Calculated properties

| compound | space group | case | method | result | measured |
|---|---|---|---|---|---|
| Ga2NP | P3m1 | - | GGA-PBE | lowest optical phonon at the zone centre (negative if imaginary) 91.37 cm⁻¹ | - |
| wurtzite ZnSe | P63mc | - | LDA | volume 21.6 Å³ per atom | volume 22.39 Å³/atom (diffraction) |
| cubic perovskite YAlO₃ | - | - | GGA-PBEsol | lattice constant a 3.673 Å; density 5.494 g/cm³; mean distance to the nearest neighbour 1.988 Å; shortest distance from Al to another atom 1.836 Å | YAlO3 (Pnma): density 5.37 g/cm³ (298 K, Ce-activated) |
| ZnB₄Sn | Pmmm | - | PW91 | density of states within about 0.2 eV of the Fermi level 0.208 states/eV per atom | - |
| TiMo4Te6Se4 | P3m1 | - | vdW-DF-cx | formation energy -0.34 eV per atom | - |
| Ti₅Ge₃ | P6₃/mcm | - | GGA-PBEsol | density 6.051 g/cm³; mean distance to the nearest neighbour 2.569 Å; lattice constant a 7.500 Å; lattice constant c 5.151 Å; mean distance from the Ti site to its first shell of neighbours 2.913 Å | a = 7.556, c = 5.223 Å (polycrystal, powder XRD) |
| LaScTa₂O₈ | P2 | - | GW (G0W0 from PBE) | calculated band gap 5.69 eV | - |
| Ti₂Pt₂S₇Se | Cm | fixed Sn₂Pt₂S₇Se cell | GGA-PBE | electron effective mass 0.52 electron masses | - |